calcite-type ScBO<sub>3</sub> / PBEsol (remark: without LO-TO splitting) / highest Γ-point phonon frequency: 1216 1/cm
cubic TiNbMoAl (F-43m) / r2SCAN / ν<sub>H</sub>: 0.352 / speed of sound (longitudinal, polycrystalline): 6.100 km s⁻¹ / polycrystalline shear wave velocity: 2.913 km s⁻¹ / Θ<sub>D</sub> (elastic): 384.3 K
Sr2AsBr (R-3m) / PET-MAD-S 1.6 (machine-learned potential) / wavenumber of the lowest-lying optical phonon at the Brillouin zone centre (negative if imaginary): 66.88 1/cm / orientation-averaged phonon thermal conductivity at 300 K: 1.437 W/(m K) / basal-plane (⊥ c) lattice thermal conductivity at T = 300 K: 1.631 W/(m K) / phonon thermal conductivity along the c-axis at 300 K: 1.048 W/(m K) / Tr(κ<sub>L</sub>)/3 at 300 K with zero isotopic mass variance: 1.441 W/(m K)
Y2AlN3 (P-3m1) / PBEsol / calculated VBM–CBM gap: 0.37 eV
CsAu (Pm-3m), at 1.5 GPa / LDA+SOC / average volume per atom: 31.2 Å³/atom; vs lab value: CsAu (Pm-3m) at ambient pressure: volume 38.71 Å³/atom (diffraction)
cubic Ge<sub>5</sub>C<sub>3</sub> (P-43m) / PBE / shear modulus (VRH average): 93.59 GPa / E<sub>VRH</sub>: 224.4 GPa / maximum phonon frequency at Γ (simulation cell): 593.1 1/cm / ΔE<sub>mix</sub> vs. Fd-3m Ge and Fd-3m C: 602.5 meV/atom / ν<sub>H</sub>: 0.199 / estimated Vickers hardness (empirical correlation): 14.13 GPa
tetragonal IrRhAl<sub>2</sub> (P4/mmm), m/n superlattice, m = 1, n = 1 / PET-OMat-S (machine-learned potential) / average volume per atom: 13.6 Å³/atom
NbWMo2 (Fm-3m) / r2SCAN / Θ<sub>D</sub> (elastic): 409.8 K
altaite (PbTe) / PBEsol / ν<sub>H</sub>: 0.247 / speed of sound (longitudinal, polycrystalline): 3.127 km s⁻¹ / polycrystalline shear wave velocity: 1.811 km s⁻¹ / Θ<sub>D</sub> (elastic): 185.8 K; vs lab value: Poisson's ratio 0.27 (cubic, 293 K, polycrystal average from single-crystal data), longitudinal speed of sound 2910 m/s (300 K, ultrasonic pulse-echo), transverse speed of sound 1610 m/s, or 1.61 km/s (300 K, ultrasonic pulse-echo), Debye temperature 125 K (cubic, single crystal)
cubic LuH<sub>2</sub> / r2SCAN / average volume per atom: 10.4 Å³/atom; vs lab value: volume 10.62 Å³/atom (diffraction)
tetragonal InAl<sub>2</sub>P<sub>2</sub>As (I-4m2), +3% equibiaxial strain in (001) / GFN1-xTB (tight binding) / average volume per atom: 23.2 Å³/atom
3R-CuGaO<sub>2</sub> / LDA (remark: doubtful: it includes the strain energy of another functional's geometry) / enthalpy of formation: -1.53 eV/atom
3C-SiC (F-43m), -2.4% biaxial strain in the (001) plane / GW (G₀W₀@PBE) / calculated VBM–CBM gap: 1.98 eV; vs lab value: unstrained SiC (3C, F-43m): band gap 2.36 eV (approximate)
rhombohedral Ta<sub>2</sub>NbB<sub>6</sub> (R-3m) / PBEsol / polycrystalline shear wave velocity: 4.574 km s⁻¹ / Θ<sub>D</sub> (elastic): 722.1 K
bcc Na, +4.5% [110]/[001] shear strain / PBEsol / intrinsic resistivity at 300 K: 3.7 micro-ohm cm; vs lab value: unstrained Na (Im-3m): resistivity 4.2 μΩ cm (DC)
L12 LaTl<sub>3</sub> (Pm-3m) / PBEsol (remark: without LO-TO splitting) / highest Γ-point phonon frequency: 115 1/cm
defect chalcopyrite CdGa<sub>2</sub>Se<sub>4</sub> / PBEsol / shear modulus (VRH average): 20.31 GPa / E<sub>VRH</sub>: 51.39 GPa / elastic constant C<sub>11</sub>: 52.89 GPa / elastic constant C<sub>12</sub>: 23.14 GPa / elastic constant C<sub>13</sub>: 30.81 GPa
hexagonal InPd (P-6m2) / PET-OMat-S (machine-learned potential) / wavenumber of the lowest-lying optical phonon at the Brillouin zone centre (negative if imaginary): 113.1 1/cm
cubic K<sub>4</sub>IF<sub>3</sub> (Pm-3m) / PBEsol / average electronic part of the relative permittivity: 2.197 / orientationally averaged refractive index in the long-wavelength limit: 1.482 / optical birefringence (extraordinary minus ordinary): 0.000
hcp Cd / PBE / average volume per atom: 22.7 Å³/atom; vs lab value: volume 21.59 Å³/atom (diffraction)
B1 BaTe / r2SCAN / calculated density: 4.997 g/cm³ / average nearest-neighbour interatomic distance: 3.531 Å / a-axis length: 7.062 Å / ⟨d⟩ from the Te site to its 6 NNs: 3.531 Å; vs lab value: density 5.13 g/cm³ (298 K), a = 7 Å (cF8)
trigonal ZrNb<sub>2</sub>C<sub>3</sub> (P-3m1) / PET-OMAD-S (machine-learned potential) / average volume per atom: 11.5 Å³/atom
cubic LiCo<sub>2</sub>Ge (Fm-3m) / LDA (VWN) / electronic DOS in a window of about ±0.2 eV centered on the Fermi energy: 0.650 states/eV per atom / mean Fermi velocity ⟨v<sub>F</sub>⟩: 3.488 10⁵ m/s
fluorite-type NbH<sub>2</sub> / PBEsol (remark: without LO-TO splitting) / highest Γ-point phonon frequency: 1300 1/cm
cubic Li<sub>2</sub>AuSn (F-43m) / PET-OMAD-S (machine-learned potential) / bulk modulus: 63 GPa
rhombohedral Li<sub>3</sub>Zn<sub>2</sub> (R-3m) / r2SCAN / electronic DOS in a window of about ±0.2 eV centered on the Fermi energy: 0.322 states/eV per atom
wurtzite ZnS, +1% [0001] uniaxial strain / HSE06@PBE / calculated VBM–CBM gap: 3.42 eV; vs lab value: unstrained ZnS (2H, P63mc): band gap 3.91 eV (2 K, gap at Gamma)
cubic Sc<sub>6</sub>InSnC<sub>2</sub> (Fm-3m) / vdW-DF2 / electronic DOS in a window of about ±0.4 eV centered on the Fermi energy: 0.405 states/eV per atom / shear modulus (VRH average): 71.27 GPa / E<sub>VRH</sub>: 169.0 GPa / maximum phonon frequency at Γ (simulation cell): 480.3 1/cm / alloy formation enthalpy from the Pm-3m parent compounds Sc<sub>3</sub>InC and Sc<sub>3</sub>SnC: -10.98 meV/atom / ν<sub>H</sub>: 0.186
Si / PBE / shear modulus (VRH average): 62.69 GPa / E<sub>VRH</sub>: 152.3 GPa / elastic constant C<sub>11</sub>: 153.2 GPa / elastic constant C<sub>12</sub>: 56.82 GPa / elastic constant C<sub>44</sub>: 74.76 GPa; vs lab value: shear modulus 63.7 GPa (diamond cubic, 300 K, square root of c44(c11-c12)/2 from single-crystal constants), Young's modulus 165 GPa, C11 165.78 GPa (single crystal, 298 K), C12 64 GPa (single crystal, 300 K), C44 79 GPa (diamond, single crystal, 298 K, p-type, 160 ohm cm, Debye-Sears effect)
ZnAl<sub>2</sub>O<sub>4</sub> spinel / LDA / average volume per atom: 9.2 Å³/atom; vs lab value: volume 9.44 Å³/atom (diffraction)
hexagonal TiGa<sub>2</sub> (P6/mmm) / PBE (remark: doubtful: it includes the strain energy of another functional's geometry) / enthalpy of formation: -0.25 eV/atom
cubic TiBr<sub>2</sub> (Fm-3m) / PBEsol / average volume per atom: 23.0 Å³/atom